Simulation summary

Calculations on hexagonal BiAgBa (P63/mmc) with r2SCAN yield a computed band gap of 0.0 eV.

With HSE06@PBE, we obtain for trigonal PtRb2C2 (P-3m1) a computed band gap of 1.9 eV.

When TiS2 (CdI2 type, P-3m1) is measured, the band gap is 0.3 eV (single crystal). With PBE, we obtain for hexagonal TiS2 (P63/mmc) a computed band gap of 0.0 eV.

Experiment gives bulk LiAl (NaTl type, Fd-3m) a band gap of 0 eV (metallic, no gap). Calculations on the (110) surface of β-LiAl (Fd-3m) (11.2 Å film) with LDA yield a computed band gap of 0.0 eV.

Calculations on CdHgTe2 (P-4m2) with PBE0 yield a computed band gap of 1.2 eV.

Measurements on bulk CuAl2 (CuAl2 type, I4/mcm) find a band gap of 0 eV (a metal, no gap). With AM05, we obtain for C16 CuAl2(1 0 0) surface (film thickness 8.9 Å) a computed band gap of 0.0 eV.

Experimentally, PbCs4Cl6 (R-3c) has an optical gap of 4.37 eV (optical absorption). With PBE, we obtain for rhombohedral PbCs4Cl6 (R-3c) a computed band gap of 4.3 eV.

With PBE+D3(BJ), we obtain for monoclinic LuLaS3 (P21/m) a computed band gap of 1.8 eV.

Measurements on LaIrGe3 (I4mm) find a band gap of 0 eV (a metal, no gap). Calculations on LaIrGe3 (I4mm) with r2SCAN yield a computed band gap of 0.0 eV.

With HSE06, we obtain for KNO3 phase IV a computed band gap of 4.9 eV.

Calculations on tetragonal Al2CuCo (P4/mmm) with PBEsol yield a computed band gap of 0.0 eV.

Measurements on bulk GaAs (ZnS type, F-43m) find a band gap of 1.35 eV (298 K). With HSE06@PBE, we obtain for 2H-GaAs(11-20) surface (film thickness 4.1 Å) a computed band gap of 2.4 eV.

As measured, bulk NdO (NaCl type, Fm-3m) has a band gap of 0 eV (metallic, no gap). Calculations on the (001) surface of NdO (Fm-3m) (5.0 Å film) with PBEsol yield a computed band gap of 0.0 eV.

Calculations on Al3Ga2As3Sb2 (R3m) with PBE yield a computed band gap of 0.0 eV.

With HSE06@PBE, we obtain for monoclinic Ga2InAlO6 (Cm) a computed band gap of 3.3 eV.

Calculations on a free-standing 2D crystal of monoclinic BiSbTe3 (C2/m) (2-layer-thick film) with HSE06@PBE yield a computed band gap of 0.7 eV.

Calculations on a free-standing 2D crystal of rhombohedral ordered In0.5Ga0.5S (R3m) (4-layer-thick film) with HSE06@PBE yield a computed band gap of 1.5 eV.

When bulk InP (zinc blende, F-43m) is measured, the band gap is 1.34 eV (300 K). Calculations on ZB InP(1 1 0) surface (film thickness 16.9 Å) with PBEsol yield a computed band gap of 0.8 eV.

Experimentally, Bi2S1.5Te1.5 (alloy, R-3m) has a band gap of 0.2 eV (ARPES at 10-80 K). Calculations on monoclinic ordered Bi2S1.5Te1.5 (Cm) with HSE06 yield a computed band gap of 0.8 eV.

With r2SCAN, we obtain for a sheet of Al2SeS (P-3m1) (1 layer) a computed band gap of 2.4 eV.

Calculations on cubic Zr4CN3 (Pm-3m) with PBEsol yield a computed band gap of 0.0 eV.

Calculations on a sheet of AgBiPCl (R3m) (1 layer) with HSE06@PBE yield a computed band gap of 1.1 eV.

With PBE0, we obtain for YScGa2N4 (P2/m) a computed band gap of 3.3 eV.

With rSCAN, we obtain for orthorhombic RbC2N3(0 1 0) surface (Pbcm) (film thickness 9.8 Å) a computed band gap of 4.9 eV.